Compound; Symmetry; Case; experiment; Functional; Remark; Result
lanthanum copper zirconium nitride (LaCuZr2N4); No. 11; -; -; vdW-DF2; -; "calculated largest energy gap near the Fermi level 0.221 eV; calculated occupied-unoccupied gap 0.221 eV"
In2Ag2STe3; No. 5; -; -; DD-RSH-CAM; -; "calculated largest energy gap near the Fermi level 1.187 eV; calculated occupied-unoccupied gap 1.187 eV"
zinc-blende beryllium telluride; -; -; band gap = 2.7 eV (zincblende); HSE06; -; "calculated largest energy gap near the Fermi level 2.744 eV; calculated occupied-unoccupied gap 2.744 eV"
LT-PtTiGe; -; Lu_Pt, 1/8 substitution; -; HSE06; -; "calculated largest energy gap near the Fermi level 0.419 eV; calculated occupied-unoccupied gap 0.419 eV; net spin magnetisation per cell 3 μB; highest spin magnetic moment among all atomic sites 1.248 μB"
AgHS; Aem2; -; -; r²SCANh; -; "calculated largest energy gap near the Fermi level 2.772 eV; calculated occupied-unoccupied gap 2.772 eV"
elpasolite CuNaK2F6; -; Au_Cu, 1/4 substitution; -; optB88-vdW; -; "calculated largest energy gap near the Fermi level 3.891 eV; calculated occupied-unoccupied gap 0.000 eV"
silica; No. 15; Br_O (site 1 of 3), 4.17% Br substitution; undoped SiO2 (phase not stated): band gap = 9.0 eV (indirect); PBEsol; -; "calculated largest energy gap near the Fermi level 2.753 eV; calculated occupied-unoccupied gap 1.144 eV"
Cd6S4SeTe; No. 1; Ga_Cd (next to 3 S and 1 Se), 1/24 substitution; -; EV93; -; "calculated largest energy gap near the Fermi level 0.771 eV; calculated occupied-unoccupied gap 0.000 eV"
lead zirconium titanium oxide (Pb3Zr2TiO9); No. 156; Ti_Pb (q = 0) (site 2 of 3), calculated in a cell of 30 atoms; -; HSE06; -; "calculated largest energy gap near the Fermi level 2.405 eV; calculated occupied-unoccupied gap 0.843 eV; net spin magnetisation per cell 2 μB; highest spin magnetic moment among all atomic sites 1.465 μB"
m-zirconia; -; -; band gap = 5.5 eV; AM05; -; "calculated largest energy gap near the Fermi level 3.681 eV; calculated occupied-unoccupied gap 3.681 eV"
Ti2Sn2SSe7; P3m1; neutral S-on-Se antisite (site 7 of 7), 36-atom cell; -; HSEsol; -; "calculated largest energy gap near the Fermi level 0.505 eV; calculated occupied-unoccupied gap 0.505 eV"
magnesium cadmium mercury sulfide (MgCd4Hg3S8); No. 156; Al_Hg (site 3 of 3), 1/9 substitution; -; HSE06; -; "calculated largest energy gap near the Fermi level 1.080 eV; calculated occupied-unoccupied gap 0.000 eV"
AlGaAsSb; No. 160; As_Sb (q = 0) (next to 1 Al and 3 Ga), calculated in a cell of 32 atoms; -; HSE06; -; "calculated largest energy gap near the Fermi level 0.526 eV; calculated occupied-unoccupied gap 0.526 eV"
sodium magnesium bismuth oxide (Na3Mg2BiO6); No. 12; Rb_Na (site 1 of 2), 1/12 substitution; -; HSE06; doubtful; calculated largest energy gap near the Fermi level 3.581 eV
ZrMoO5; C2/c; Cl substituting for O (site 2 of 3), 1 in 20; -; vdW-DF; -; "calculated largest energy gap near the Fermi level 1.832 eV; calculated occupied-unoccupied gap 0.456 eV"
Zn2Cd4SeTe5; No. 1; -; -; DD-r²SCANH; -; "calculated largest energy gap near the Fermi level 1.615 eV; calculated occupied-unoccupied gap 1.615 eV"
lanthanum zinc platinum oxide (La2ZnPtO6); No. 12; Al_Zn, 1/4 substitution; -; HSE06; -; "calculated largest energy gap near the Fermi level 1.862 eV; calculated occupied-unoccupied gap 0.018 eV; net spin magnetisation per cell 1 μB; highest spin magnetic moment among all atomic sites 0.310 μB"
GeGaSbSe; -; In_Ge in a sheet, 1/9 substitution; -; r²SCAN+D3(BJ)-ATM; -; "calculated largest energy gap near the Fermi level 0.644 eV; calculated occupied-unoccupied gap 0.000 eV"
TlTaF6; R-3; -; -; HSE06; -; "calculated largest energy gap near the Fermi level 5.958 eV; calculated occupied-unoccupied gap 5.958 eV"
rubidium gold oxide (Rb4Au2O); No. 12; V_Rb (q = 0) (16-fold site), calculated in a cell of 35 atoms; -; HSE06; doubtful; calculated largest energy gap near the Fermi level 0.564 eV
In6Al2P5As3; P1; neutral P vacancy (site 3 of 5), 32-atom cell; -; PBEsol; -; "calculated largest energy gap near the Fermi level 0.262 eV; calculated occupied-unoccupied gap 0.000 eV"
gallium aluminum phosphide (GaAl5P6); No. 146; V_Ga (q = 0), calculated in a cell of 48 atoms; -; B1WC; -; "calculated largest energy gap near the Fermi level 1.425 eV; calculated occupied-unoccupied gap 0.969 eV; net spin magnetisation per cell 3 μB; highest spin magnetic moment among all atomic sites 0.257 μB"
lead tin sulfide (Pb3SnS4); No. 2; Pb_Sn (q = 0), calculated in a cell of 32 atoms; -; r²SCAN; -; "calculated largest energy gap near the Fermi level 0.387 eV; calculated occupied-unoccupied gap 0.387 eV"
rubidium rhodium cobalt sulfide (Rb2RhCo2S4); No. 69; -; -; r²SCAN; -; "calculated largest energy gap near the Fermi level 0.666 eV; calculated occupied-unoccupied gap 0.666 eV"